Ga5PAs4 (space group I-4m2) by r2SCAN+D3(BJ) -> cell volume per atom 21.9 A^3/atom
CaSnZnCdO4 (space group Pm, #6) by HSE06 hybrid DFT -> cell volume per atom 16.5 A^3/atom
Cs2LiIrBr6 (space group P-3m1, #164) by PET-OMAD-S (machine-learned potential) -> cell volume per atom 30.6 A^3/atom
Ca3PClIBr (space group Pmmm, #47) by r2SCANh -> cell volume per atom 29.8 A^3/atom
Ga2Te3Se2 (space group C2/m) by SCAN+rVV10 -> cell volume per atom 29.1 A^3/atom
MoFe4 (space group I4/mmm, #139) by PET-OMat-S (machine-learned potential) -> cell volume per atom 12.3 A^3/atom
CsReF6 (space group R-3, #148) by r2SCAN meta-GGA -> cell volume per atom 18.6 A^3/atom [experiment: volume = 18.11 Å³/atom (diffraction)]
Mo2AsS2 (space group P21/m, #11) by DFT (PBEsol) -> cell volume per atom 16.6 A^3/atom
Ti8AgPdZn2 (space group I4/mmm, #139) by PET-OMat-S (machine-learned potential) -> cell volume per atom 16.5 A^3/atom
Ni5Hg (space group Cmmm, #65) by DFT (PBEsol) -> cell volume per atom 11.8 A^3/atom
CeCo2Ge2 (space group I4/mmm, #139) by DFT (PBEsol) -> cell volume per atom 15.8 A^3/atom
Ti6Nb3FeCo2 (space group Cmmm) by DFT (PBEsol) -> cell volume per atom 14.8 A^3/atom